Calculated properties

TiNi3 in No. 69 / HISS+SOC / density of states within about 0.4 eV of the Fermi level: 0.380 states/eV per atom
Ti3Ta3C4Si2 in No. 156 / GGA-PBEsol / volume: 12.2 Å³/atom
Au3PS4 in No. 31 / MACE-MPA-0 (machine-learned potential) (remark: doubtful: it relaxed to a cell whose proportions differ from the given one's by over 8%) / volume: 28.6 Å³/atom
Hf2VW in No. 225 / GGA-PBEsol / elastic Debye temperature: 235.4 K
WZ aluminum arsenide, uniaxially strained by -1.2% along [0001] / GGA-PBEsol / energy relative to the unstrained cell: 1.394 meV/atom / uniaxial stress, positive in tension: -1.601 GPa
Ag2ZnGeS2Se2 in No. 42 / GGA-PBEsol / shear modulus (Hill average): 19.31 GPa / Young's modulus (Hill average): 52.64 GPa / Poisson's ratio (Hill average): 0.363 / longitudinal speed of sound in a polycrystal: 4.112 km/s / transverse speed of sound in a polycrystal: 1.906 km/s / elastic Debye temperature: 226.4 K
MoNi3 in No. 223 / GGA-PBEsol / volume: 11.6 Å³/atom; vs measured: MoNi3 (Pmmn): volume 11.90 Å³/atom (diffraction)
Ir3Mg in No. 65 / GGA-PBEsol / density of states within about 0.2 eV of the Fermi level: 0.771 states/eV per atom / mean Fermi velocity: 4.989 10⁵ m/s / shear modulus (Hill average): 140.5 GPa / Young's modulus (Hill average): 359.5 GPa / Drude plasma energy (mean over directions): 7.021 eV / resistivity times mean free path, ρλ (mean over directions): 6.582 10⁻¹⁶ Ω m²
Sc4AsSb2Bi in No. 10 / PET-OMAD-S (machine-learned potential) / volume: 23.7 Å³/atom
nine-layer rhombohedral barium ruthenate, uniaxially strained by -1.2% along [11-20] / HSE / volume: 13.5 Å³/atom; vs measured: unstrained BaRuO3 (R-3m): volume 13.78 Å³/atom (diffraction)
potassium metaborate (KBO2) in No. 122 / HSE06+BSE / refractive index at 589 nm with excitons: 1.758; vs measured: KBO2 (R-3c): refractive index 1.526 (at 589 nm, middle principal value)
CaTi2O4-type magnesium aluminate / DD-RSH-CAM / computed smallest direct gap: 9.291 eV
Y2PtAg in No. 225 / GGA-PBEsol (remark: doubtful: two programs disagree under PBEsol) / electron-phonon coupling constant λ: 0.469
Heusler Co2MnGa in Fm-3m, +2% biaxial strain in the (111) plane, other dimensions held / HSE (remark: doubtful) / lowest optical phonon at the zone centre (negative if imaginary): 160.2 cm⁻¹
gamma-gallium selenide in No. 160, uniaxially strained by +2.4% along [1-100] / HSE06+D3 (remark: doubtful: two programs disagree under rev-vdW-DF2) / computed band gap: 1.65 eV; vs measured: unstrained GaSe (R3m): band gap 2.1 eV (Photoluminescence)
In4GeSb2Te in No. 121 / HSE / volume: 34.0 Å³/atom
VTaGe4 in No. 12, pressure: 20 GPa / HSE / volume: 13.7 Å³/atom
NaMgZnBO3Br2 in No. 146 / GGA-PBEsol / elastic constant C33: 33.79 GPa / elastic constant C44: 5.75 GPa / Poisson's ratio (Hill average): 0.332 / longitudinal speed of sound in a polycrystal: 4.210 km/s / transverse speed of sound in a polycrystal: 2.113 km/s / elastic Debye temperature: 255.6 K
CsRbH2S2 in No. 6, biaxially strained by +1.5% in the (100) plane / HSE / computed band gap: 4.10 eV
TiZr2S2Se4 in No. 12 / r2SCAN+D3(BJ) / computed band gap: 0.40 eV
In4Ga2As3Sb3 in No. 156, uniaxially strained by -0.5% along [1-100] / PET-OMat-S (machine-learned potential) (remark: without LO-TO splitting) / highest zone-center phonon frequency: 227 cm-1
NbMoCu in No. 129 / PET-OMat-S (machine-learned potential) (remark: without LO-TO splitting) / highest zone-center phonon frequency: 237 cm-1
MgZn4Se2Te3 in No. 119, uniaxially strained by -1.2% along [001] / GGA-PBEsol / volume: 26.4 Å³/atom
Ga5P3AsSb in R3m / GGA-PBEsol / formation energy: -0.28 eV/atom
Ba3Sc4O9 in No. 166 / r²SCAN / formation energy: -3.53 eV/atom
HfZrSe3Te in No. 156 / r2SCAN+rVV10 / lowest optical phonon at the zone centre (negative if imaginary): 22.70 cm⁻¹
BaAl2SiSn in No. 156 / GGA-PBEsol / resistivity times mean free path, ρλ (along c): 114.5 10⁻¹⁶ Ω m²
MgCdIn4O8 in No. 216 / HSE (remark: doubtful: it includes the strain energy of another functional's geometry) / energy of mixing from CdIn2O4 and MgIn2O4 in the Fd-3m structure: 10.69 meV/atom
Tl3IBr2 in No. 71 / HSE / computed band gap: 2.72 eV
MoVTe4 in P-6m2 / rVV10 / lowest optical phonon at the zone centre (negative if imaginary): 22.13 cm⁻¹
Pb4SiGe3 in P3m1, -2.25% biaxial strain in the (10-10) plane / r²SCAN (remark: without LO-TO splitting) / highest zone-center phonon frequency: 346 cm-1
tantalum disilicide (TaSi2) in No. 63 / rev-vdW-DF2 / formation energy: -0.21 eV/atom; vs measured: TaSi2 (P6222): formation enthalpy -119.3 kJ/mol (298 K)